First-principles data

trigonal lithium hexafluorozirconate
functional: PBE
lattice parameter a: 5.059 angstrom
unit cell dimension c: 4.700 angstrom
measured: a = 4.98, c = 4.66 Å

CuAl2-type iron digermanide
functional: rev-vdW-DF2
lattice parameter a: 5.873 angstrom
unit cell dimension c: 4.922 angstrom
measured: a = 5.909, c = 4.955 Å (CuAl2 type, neutron diffraction)

orthorhombic tantalum nickel sulfide (Ta2NiS5) (space group Cmcm)
functional: vdW-DF2
lattice parameter a: 3.539 angstrom
lattice parameter b: 12.611 angstrom
unit cell dimension c: 15.617 angstrom
measured: a = 3.415, b = 12.146, c = 15.097 Å (orthorhombic, earlier experimental structure determination, on the paper's own axes)

tetragonal Tl4PbTe3 (thallium lead telluride) (space group I4/mcm)
functional: PBE
lattice parameter a: 8.992 angstrom
unit cell dimension c: 13.482 angstrom
measured: a = 8.849, c = 13.059 Å (diffraction)

cubic Sc2O3 (space group Ia-3)
functional: PBEsol
lattice parameter a: 9.788 angstrom
measured: a = 9.79 Å (D5_3 (bixbyite type))

monoclinic thorium dicarbide
functional: PBEsol
lattice parameter a: 6.664 angstrom
lattice parameter b: 4.221 angstrom
unit cell dimension c: 6.643 angstrom
β: 103.79 deg
measured: a = 6.691, b = 4.231, c = 6.744 Å (monoclinic C2/c, powder, on the paper's own axes)

rock-salt RbBr (space group Fm-3m)
functional: HSE06
lattice parameter a: 6.973 angstrom
measured: a = 6.868 Å (NaCl structure, x-ray diffraction)

orthorhombic KV4O10 (potassium vanadium oxide) (space group Cmcm)
functional: r2SCANh
lattice parameter a: 3.631 angstrom
lattice parameter b: 11.458 angstrom
unit cell dimension c: 18.954 angstrom
measured: a = 3.678, b = 11.612, c = 18.633 Å (diffraction, on the paper's own axes)

rock-salt samarium monotelluride (space group Fm-3m), 4f electrons in the valence
functional: B3LYP
lattice parameter a: 6.758 angstrom
measured: a = 6.594 Å (cubic)

monoclinic dicopper tin trisulfide (Cu2SnS3) (space group Cc)
functional: revPBE
lattice parameter a: 6.770 angstrom
lattice parameter b: 11.726 angstrom
unit cell dimension c: 6.799 angstrom
β: 109.71 deg
measured: a = 6.653, b = 11.537, c = 6.665 Å (single crystal, single-crystal X-ray diffraction, on the paper's own axes)

rhombohedral chromium(III) sulfate (Cr2(SO4)3) (space group R-3)
functional: HSEsol
lattice parameter a: 8.113 angstrom
unit cell dimension c: 21.885 angstrom
measured: a = 8.132, c = 21.943 Å (hexagonal)

hexagonal intermetallic ZrIrSn (space group P-62c)
functional: vdW-DF2
lattice parameter a: 7.564 angstrom
unit cell dimension c: 7.621 angstrom
measured: a = 7.321, c = 7.322 Å (single crystal, single-crystal X-ray diffraction)

rock-salt KBr (space group Fm-3m)
functional: optB86b-vdW
lattice parameter a: 6.560 angstrom
measured: a = 6.59 Å (rock salt, single crystal, X-ray diffraction)

orthorhombic magnesium tetraboride (MgB4) (space group Pnma)
functional: AM05
lattice parameter a: 5.422 angstrom
lattice parameter b: 4.378 angstrom
unit cell dimension c: 7.431 angstrom
measured: a = 5.464, b = 4.428, c = 7.472 Å (diffraction, on the paper's own axes)

GdPd (space group Cmcm)
functional: optB86b-vdW
lattice parameter a: 3.745 angstrom
lattice parameter b: 10.635 angstrom
unit cell dimension c: 4.523 angstrom
measured: a = 3.736, b = 10.55, c = 4.548 Å (diffraction, on the paper's own axes)

brownmillerite-type dicalcium ferrite
functional: r2SCAN+U
lattice parameter a: 5.449 angstrom
lattice parameter b: 14.689 angstrom
unit cell dimension c: 5.593 angstrom
measured: a = 5.39, b = 14.68, c = 5.64 Å (diffraction, on the paper's own axes)

perovskite sodium manganese trifluoride
functional: r2SCAN+D3
lattice parameter a: 5.733 angstrom
lattice parameter b: 7.919 angstrom
unit cell dimension c: 5.469 angstrom
measured: a = 5.747, b = 8.004, c = 5.548 Å (diffraction, on the paper's own axes)

LiBH4 (space group Pnma)
functional: B3LYP
lattice parameter a: 7.484 angstrom
lattice parameter b: 4.448 angstrom
unit cell dimension c: 6.532 angstrom

defect chalcopyrite HgIn2Te4 (space group I-4)
functional: MS2
lattice parameter a: 6.282 angstrom
unit cell dimension c: 12.479 angstrom
measured: a = 6.186, c = 12.37 Å (defect chalcopyrite (uncertain), 298 K)

scheelite-type barium tungstate (space group I4_1/a)
functional: HSEsol
lattice parameter a: 5.598 angstrom
unit cell dimension c: 12.492 angstrom
measured: a = 5.65, c = 12.725 Å (tetragonal)

cubic intermetallic LaTi2Al20 (space group Fd-3m)
functional: optB86b-vdW
lattice parameter a: 14.715 angstrom
measured: a = 14.771 Å (298 K, diffraction)

NaBrO3 (space group P213)
functional: PBE
lattice parameter a: 6.830 angstrom
measured: a = 6.72 Å (G0_1 (NaClO3 type), diffraction)

ceria (CeO2) (space group Fm-3m)
functional: r2SCAN0
lattice parameter a: 5.389 angstrom
measured: a = 5.411 Å (cerianite)

triclinic Ba2B10O17 (space group P-1)
functional: rVV10
lattice parameter a: 6.755 angstrom
lattice parameter b: 9.895 angstrom
unit cell dimension c: 10.062 angstrom
α: 77.06 deg
β: 83.25 deg
unit-cell parameter γ: 73.55 deg

β-strontium cyanamide
functional: PBE0
lattice parameter a: 3.983 angstrom
unit cell dimension c: 15.055 angstrom
measured: a = 3.973, c = 15.028 Å (293 K, diffraction)

monoclinic Tl3CuNb2Se12 (thallium copper niobium selenide) (space group P2_1/c)
functional: PBE0
lattice parameter a: 9.947 angstrom
lattice parameter b: 13.864 angstrom
unit cell dimension c: 17.194 angstrom
β: 119.04 deg

Tl-2212 (Tl-2212)
functional: PBE
lattice parameter a: 3.884 angstrom
unit cell dimension c: 30.339 angstrom
measured: a = 3.855, c = 29.31 Å (Tl-2212, polycrystal, powder X-ray diffraction)

double perovskite Ba2MgWO6 (space group Fm-3m)
functional: revTPSS
lattice parameter a: 8.109 angstrom
measured: a = 8.134 Å (295 K, X-ray diffraction)

C15 LaRu2 (space group Fd-3m)
functional: r2SCAN
lattice parameter a: 7.690 angstrom
measured: a = 7.71 Å (diffraction)

YNiGe3 (space group Cmmm)
functional: rVV10
lattice parameter a: 4.159 angstrom
lattice parameter b: 21.852 angstrom
unit cell dimension c: 4.136 angstrom
measured: a = 4.06, b = 21.529, c = 4.063 Å (SmNiGe3-type orthorhombic, powder XRD, on the paper's own axes)

α-dysprosium(III) sulfide
functional: vdW-DF2
lattice parameter a: 7.549 angstrom
lattice parameter b: 3.958 angstrom
unit cell dimension c: 15.518 angstrom
measured: a = 10.609, b = 3.864, c = 10.429 Å (diffraction, on the paper's own axes)

Er3Al5O12 (space group Ia-3d)
functional: PBEsol
lattice parameter a: 11.923 angstrom
measured: a = 11.98 Å (garnet)